UO2Br (Cmcm) was studied in rVV10, where its net spin moment equals 0.2 Bohr magnetons per atom.
Zn3STe2 (P3m1) (-0.5% uniaxial strain along [1-100]) was studied in SevenNet-0+D3(BJ) (machine-learned potential), where its volume per atom equals 25 Å3/atom.
Within PBEsol, Ga2Sc3N5 (C2/m) (+2% biaxial strain in the (010) plane) is found to have a harmonic mean of the directional hole effective masses of 0.477 mₑ, an elastic strain energy of 9.686 meV atom⁻¹ and a ⟨σ_∥⟩ (tension positive) of 7.310 GPa.
NbZr2HfO8 (I4/mmm) was studied in LAK (remark: doubtful: it includes the strain energy of another functional's geometry), where its E_f equals -3.4 eV per atom.
Within rMS-RPBEl, CoGaGe (P4/nmm) (-1.2% biaxial strain in the (001) plane) is found to have a net spin moment of 0.2 Bohr magnetons per atom.
Within r²SCANh, Mo4ZrHfO16 (C2) (+1% (001) biaxial strain) is found to have a computed energy gap of 4.1 eV.
Within OFR2, WIn3Sc3O12 (R3) is found to have a harmonic mean of the directional hole effective masses of 2.004 mₑ.
Within PET-OMat-S+D3(BJ) (machine-learned potential), Na2H16SO12 (P-1) (+1.5% (001) biaxial strain) is found to have a volume per atom of 9 Å3/atom. In the lab, unstrained Na2H16SO12 (P-1) shows a volume of 8.45 Å³/atom (293 K, diffraction).
GeP2O6F2 (P-3) (in the TiP2O6F2 lattice) was studied in mBEEF (remark: doubtful), where its harmonic mean of the directional hole effective masses equals 3.044 mₑ.
C6H12N2PdS4 (P-1) (external pressure of 4.5 GPa) was studied in DD-r²SCANH, where its computed direct band gap equals 4.157 eV.
Within rev-vdW-DF2, ZrV4S10 (P-3m1) (in the Hf4ZrS10 lattice) is found to have a N(E) within ~0.4 eV of E_F of 0.780 states/eV per atom, a spin polarization near the Fermi level of 85.12 % and a maximum local spin moment of 1.225 μ_B.
Within PBEsol, Ti3GaN2 (P63/mmc) is found to have an elastic constant C33 of 334.1 GPa, an elastic constant C44 of 142.6 GPa, a polycrystalline Poisson's ratio ν (Hill average) of 0.226, a v_L (polycrystal) of 7.995 km/s, a shear sound speed (polycrystalline) of 4.756 km/s and a Debye temperature derived from elastic moduli of 693.7 K.
Cd8SSe2Te5 (Pmm2) was studied in HSE06, where its E_f equals -0.6 eV per atom.
IrLu6TeSe (P-62c) was studied in MGGAC, where its N(E) within ~0.4 eV of E_F equals 0.774 states/eV per atom.
Within PBEsol, Pd3HfSi4 (Pm) is found to have an E_f of -0.5 eV per atom.
Within PET-OMat-S (machine-learned potential), VZr2Sb (P4/mmm) is found to have a wavenumber of the lowest-lying optical phonon at the Brillouin zone centre (negative if imaginary) of 120.2 cm-1.
Within OFR2, Pt2MgSrSi2 (P-3m1) is found to have a computed energy gap of 0.0 eV.
Within MACE-MPA-0 (machine-learned potential), Ni3CuIr4 (Fmm2) is found to have a volume per atom of 13 Å3/atom.
Al2Co8MoW (P3m1) was studied in LDA, where its net spin moment equals 0.0 Bohr magnetons per atom.
Within HSE06+D3, C6H2F4O2 (P21/c) (at 2 GPa) is found to have a computed energy gap of 4.3 eV.
Within PBEsol+SOC, URbO3Cl (P2_1/m) (under uniaxial strain of +3% in the [100] direction) is found to have a volume per atom of 21 Å3/atom. In experiments on unstrained URbO3Cl (P21/m), the volume is 20.88 Å³/atom (296 K, diffraction).
AlNiTi6 (Pm-3) (+0.5% (001) biaxial strain) was studied in HSE06, where its N(E) within ~0.2 eV of E_F equals 0.766 states/eV per atom, its elastic strain energy equals 0.524 meV atom⁻¹ and its ⟨σ_∥⟩ (tension positive) equals 1.076 GPa.
Zn4HgSeTe4 (Cm) (external pressure of 4.5 GPa) was studied in MACE-MPA-0 (machine-learned potential), where its volume per atom equals 27 Å3/atom.
HgSn2PbSe4 (Cmmm) was studied in HSE06, where its N(E) within ~0.2 eV of E_F equals 0.071 states/eV per atom.